Computed values

Compound & Symmetry & Case & measured & Functional & Remark & Result \\
\hline
TaNbMo4 & F-43m & - & - & SevenNet-0 (machine-learned potential) & - & polycrystalline P-wave velocity 4.768 km s⁻¹; polycrystalline shear wave velocity 1.601 km s⁻¹; θ$_{D}$^el 209.4 K \\
Ga$_{2}$AlAs$_{2}$Sb & P3m1 & - & - & DFT (LDA) & - & calculated VBM–CBM gap 0.00 eV \\
Nb$_{2}$TiVO$_{8}$ & Cm & under biaxial strain of -2.4% in the (001) plane & - & DFT-r2SCAN & - & net spin moment 0.17 μ_B/atom \\
ordered Mg$_{0.5}$Zn$_{0.25}$Hg$_{0.25}$S$_{0.25}$Te$_{0.75}$ & Pmm2 & under biaxial strain of -1% in the (001) plane & - & DFT-r2SCAN & - & longest center-to-vertex distance in the Zn coordination polyhedron 2.630 Å; (001) out-of-plane strain 1.305 % \\
ordered HgS$_{0.5}$Se$_{0.5}$ & Cm & - & - & DFT-PBEsol & - & lattice parameter along the a axis 15.70 Å; cell length b 4.250 Å; unit-cell parameter c 7.365 Å; crystal density 7.830 g/cc; average nearest-neighbor distance 2.577 Å; conventional-cell β 117.9 degrees \\
B2 VRu & Pm-3m & - & volume 13.50 Å³/atom (diffraction) & DFT-PBEsol & - & V/N 13.1 Å^3/atom \\
ordered Sn$_{0.5}$Ge$_{0.5}$S$_{0.25}$Se$_{0.75}$ & Pm & - & - & r2SCAN+rVV10 & - & calculated lowest direct band-gap energy E$_{dir}$ 0.970 eV \\
MoOSe & P4/nmm & - & - & DFT-PBE & - & elastic stiffness constant C$_{33}$ 14.31 GPa; elastic stiffness constant C$_{44}$ 0.32 GPa; Poisson's ratio (Voigt–Reuss–Hill average) 0.342 \\
ScAlN2 & P3m1 & - & - & GW (G0W0 from LDA) & - & calculated lowest direct band-gap energy E$_{dir}$ 4.464 eV \\
ordered Ba$_{0.5}$Ca$_{0.5}$NbO$_{3}$ & Imm2 & - & - & RPBE & doubtful: it includes the strain energy of another functional's geometry & ΔH$_{f}$ -2.71 eV atom⁻¹ \\
VTiGe$_{2}$ & Cmmm & - & - & DFT-PBEsol & - & calculated VBM–CBM gap 0.00 eV \\
Sr$_{2}$AlTaO$_{6}$ (strontium aluminum tantalate) & P4/mmm & shear strain of +2.4% between the [001] and [100] directions & - & DFT-PBE & doubtful & CBM effective mass 0.42 mₑ \\
ordered In$_{0.25}$Ga$_{0.25}$Al$_{0.5}$P & Cm & -4.5% (001) biaxial strain, out-of-plane dimension fixed & - & DFT-PBEsol & - & average nearest-neighbor distance 2.307 Å; minimum distance from Ga to its nearest neighbors 2.274 Å; longest center-to-vertex distance in the Ga coordination polyhedron 2.326 Å \\
CdRuPAs & R3m & - & - & DFT-PBE & - & DOS within ~0.2 eV of E$_{F}$ 0.713 states/eV per atom; average v$_{F}$ 4.142 10⁵ m/s \\
ScBP$_{2}$ & Cm & - & - & DFT-PBE & - & ΔH$_{f}$ -0.57 eV atom⁻¹ \\
In$_{2}$NP & P$\bar{6}$m2 & - & - & vdW-DF-cx & - & V/N 24.2 Å^3/atom \\
Ni$_{2}$CuAl$_{3}$ & P4mm & [001] axis strained by +2.4%, remaining dimensions unchanged & - & DFT-PBEsol & - & average nearest-neighbor distance 2.463 Å; minimum distance from Ni to its nearest neighbors 2.396 Å; longest center-to-vertex distance in the Ni coordination polyhedron 3.022 Å \\
Co$_{9}$Cu$_{5}$ & P3m1 & under biaxial strain of -1.6% in the (0001) plane & - & DFT-PBEsol & - & net spin moment 1.00 μ_B/atom \\
Co$_{2}$IrPd$_{2}$Si$_{5}$ & P4mm & - & - & MACE-MPA-0 (machine-learned potential) & doubtful: it relaxed to a cell whose proportions differ from the given one's by over 8% & V/N 12.5 Å^3/atom \\
Bi$_{3}$SbSTe$_{5}$ & P1 & - & - & PET-OMat-S+D3(BJ) (machine-learned potential) & - & lowest zone-center optical phonon frequency (negative if imaginary) 31.76 1/cm \\
Co$_{3}$Pd$_{4}$Ni$_{3}$ & Cm & [100] axis strained by -2.4%, remaining dimensions unchanged & - & DFT-PBEsol & - & average nearest-neighbor distance 2.463 Å; minimum distance from Ni to its nearest neighbors 2.388 Å; longest center-to-vertex distance in the Ni coordination polyhedron 2.748 Å \\
hcp palladium & P6$_{3}$/mmc & - & Pd (Fm-3m): shear modulus 48 GPa (polycrystal, 298 K); Pd (fcc, Fm-3m): Young's modulus 117 GPa & DFT-PBEsol & - & DOS within ~0.2 eV of E$_{F}$ 2.295 states/eV per atom; average v$_{F}$ 2.522 10⁵ m/s; Hill-averaged shear modulus G$_{H}$ 44.31 GPa; VRH Young's modulus 123.9 GPa; elastic stiffness constant C$_{11}$ 278.2 GPa; elastic stiffness constant C$_{12}$ 189.5 GPa \\
Mg$_{3}$Se$_{2}$S & Cmc2$_{1}$ & under biaxial strain of +1.5% in the (010) plane & - & HSE06@PBE & - & calculated lowest direct band-gap energy E$_{dir}$ 3.764 eV \\
ordered Ta$_{1.5}$Nb$_{1.5}$Ge & R32 & -1.5% strain applied along the [0001] axis & - & DFT-PBEsol & - & mean ε$_{trans}$ 0.573 % \\